Crystal & Space group & System & Functional & Remark & Result & measured \\
\hline
Ba$_2$Mg$_2$Sb$_3$ & C2/m & - & r2SCAN+rVV10 & - & density 4.80 g/cm³; energy above competing phases 1 meV/atom; cohesive energy 3.37 eV/atom & - \\
Ca$_2$InN(041) slab & Cmcm & - & DFT (r2SCAN) & - & surface energy 0.83 J/m2 & - \\
Bi$_6$TeO$_{12}$ & R$\bar{3}$ & - & r2SCAN+rVV10 & - & volume 15.3 Å³/atom & - \\
Ba$_6$Sr$_2$Ni & Fm$\bar{3}$m & - & DFT (r2SCAN) & the magnetic order is undecided & largest atomic moment 0.12 μB; magnetisation 0.02 T; size of the spin polarisation at Fermi level 17 % & - \\
LaCoGe$_2$ & Cmcm & - & DFT (r2SCAN) & - & density 7.34 g/cm³; energy above competing phases -22 meV/atom; cohesive energy 4.76 eV/atom; states at Fermi level 0.34 per eV per atom & - \\
NiWO4 & P2/c & - & DFT (r2SCAN) & - & free path beyond which half of the heat is carried at 300 K by the Boltzmann equation in r2SCAN 41.0 nm; share of the heat-carrying phonons' scattering that is by four-phonon collisions at 300 K by the Boltzmann equation in r2SCAN 3.9 % & - \\
CuGaSnSe4 & I-4 & - & an optimally tuned hybrid (PBE-based, with a spin-orbit correction) & - & computed excess of the least direct gap over the band gap, by the optimally tuned hybrid 0.00 eV & - \\
InN & F$\bar{4}$3m & - & r2SCAN, with independent particles & - & film's extinction coefficient k at 365 nm 0.57; film's refractive index n at 365 nm 2.52 & - \\
B2 ScRh & Pm-3m & (211) surface & DFT (r2SCAN) & - & surface energy 1.97 J/m2 & - \\
Tl$_2$Cu$_2$ZrTe$_4$ & C2/m & - & r2SCAN+rVV10 & - & density 7.67 g/cm³; energy above competing phases 13 meV/atom; cohesive energy 3.73 eV/atom & - \\
MnSn$_3$ & P$\bar{1}$ & - & Meep, on r2SCAN & - & wire-grid extinction ratio at 248 nm 22.5 dB; wire-grid transmittance at 248 nm 55 % & - \\
LiNiPO4 & Cmcm & - & r2SCAN+U & - & volume 9.6 Å³/atom & LiNiPO4 (Pnma): volume = 9.81 Å³/atom (diffraction) \\
CuMg$_2$InSe$_4$ & I$\bar{4}$2m & - & r2SCAN+rVV10 & - & density 4.49 g/cm³; energy above competing phases 28 meV/atom; cohesive energy 3.62 eV/atom & - \\
BaPdS$_2$ & Cmcm & - & r2SCAN+U & - & volume 25.9 Å³/atom & - \\
PbSnTe$_2$(10$\bar{1}$4) slab & R$\bar{3}$m & - & r2SCAN+rVV10 & - & ionization energy 4.44 eV & - \\
HfO$_2$ & P$\bar{3}$m1 & - & DD-RSH-CAM with spin-orbit coupling & - & computed excess of the least direct gap over the band gap by DD-RSH-CAM 0.34 eV & - \\
Mn$_3$Co$_4$Ge & I4/mmm & double counting: fixed, bands: r2scan, kelvin: 600, wavelength: 5000 & r2SCAN+DMFT at 600 K with a fixed double counting & - & paramagnet's gap in DMFT's optics 0.0 eV; reflectance at 5000 nm by DMFT 85 %; absorption coefficient at 5000 nm by DMFT 31.4 per μm; weight of the conductivity under 0.5 eV by DMFT, as a share of the bands' 70 %; solar absorptance of a flat surface by DMFT 33 %; daylight transmittance of a metal's 10 nm film by DMFT 20 % & - \\
Ba$_2$LaO$_3$ & Immm & - & DFT (r2SCAN) & - & shear modulus 45 GPa; Young's modulus 115 GPa & - \\
hexagonal InGaO$_3$ & P6$_3$/mmc & - & Boltzmann equation in r2SCAN & - & share of the lattice thermal conductivity that is tunnelling between modes at 300 K by the Boltzmann equation in r2SCAN 1.21 %; ratio of the best direction's lattice thermal conductivity to the worst's at 300 K by the Boltzmann equation in r2SCAN 1.09; lattice thermal conductivity in its worst direction at 300 K by the Boltzmann equation in r2SCAN 22.07 W/(m K); mean width of the phonons, as a share of their frequency, at 300 K by the Boltzmann equation in r2SCAN 1.56 %; mean lattice thermal conductivity in r2SCAN at 300 K 23.3 W/(m K) & - \\
NiVO$_3$ & P$\bar{1}$ & - & r2SCAN+U & - & shear modulus 92 GPa; Young's modulus 238 GPa & - \\
Li$_3$AuTl$_2$ & P4/mmm & - & DFT (r2SCAN) & - & energy of formation -0.35 eV/atom & - \\
Mo2TcSe3I & P-1 & - & r2SCAN+rVV10 & - & shear modulus 34 GPa; Young's modulus 86 GPa & - \\
Ba2SrSn2O7 & I4/mmm & (001) surface & DFT (r2SCAN) & - & ionization energy 3.86 eV & - \\
ordered Ga$_{0.25}$Al$_{0.75}$Sb & P$\bar{4}$3m & - & HSEsol, of the electrons alone, at long wavelengths & - & birefringence 0.000; refractive index 3.288 & - \\
Al$_8$BiP$_7$ & F$\bar{4}$3m & - & DFT (r2SCAN) & - & energy of formation -0.59 eV/atom & - \\
Sr3CdO4 & Pm-3m & - & hybrid DFT (HSE06) & - & computed least direct gap 2.13 eV & - \\
MgScAlO$_4$ & R3m & temperature: 300 & Boltzmann equation in the hybrid HSE06 & - & mean lattice thermal conductivity at 300 K by the Boltzmann equation in HSE06 24.56 W/(m K); lattice thermal conductivity in its worst direction at 300 K by the Boltzmann equation in HSE06 19.43 W/(m K); ratio of the best direction's lattice thermal conductivity to the worst's at 300 K by the Boltzmann equation in HSE06 1.40; mean width of the phonons, as a share of their frequency, at 300 K by the Boltzmann equation in HSE06 1.34 %; share of the lattice thermal conductivity that is tunnelling between modes at 300 K by the Boltzmann equation in HSE06 1.39 % & MgScAlO4 (R-3m): thermal conductivity = 6.2 W/(m K) (295 K, dc heated bar) \\
YAgTe2 & P-421m & temperature: 300 & Boltzmann equation in the hybrid HSE06 & - & mean lattice thermal conductivity at 300 K by the Boltzmann equation in HSE06 1.13 W/(m K); lattice thermal conductivity in its worst direction at 300 K by the Boltzmann equation in HSE06 1.12 W/(m K); ratio of the best direction's lattice thermal conductivity to the worst's at 300 K by the Boltzmann equation in HSE06 1.01; mean width of the phonons, as a share of their frequency, at 300 K by the Boltzmann equation in HSE06 4.48 %; share of the lattice thermal conductivity that is tunnelling between modes at 300 K by the Boltzmann equation in HSE06 14.03 % & - \\
Lu6TeO12 & R-3 & (0001) surface & DFT (r2SCAN) & - & surface energy 1.02 J/m2 & - \\
pyrochlore Y$_2$Ir$_2$O$_7$ & - & - & time-dependent r2SCAN & - & main peak of electron energy loss by TDDFT 36.5 eV & - \\
Hf$_3$ZrO & Cm & - & DFT (r2SCAN) & - & coherence length without defects in r2SCAN 424 nm; London penetration depth without defects in r2SCAN 99 nm; product of λ and the phonons' mean square energy 144 meV²; logarithmic mean energy of the phonons that couple in r2SCAN 13.6 meV & - \\
AgIn5S8 & F-43m & - & DFT (r2SCAN) & - & lattice thermal conductivity in its best direction at 300 K by the Boltzmann equation in r2SCAN 2.30 W/(m K) & - \\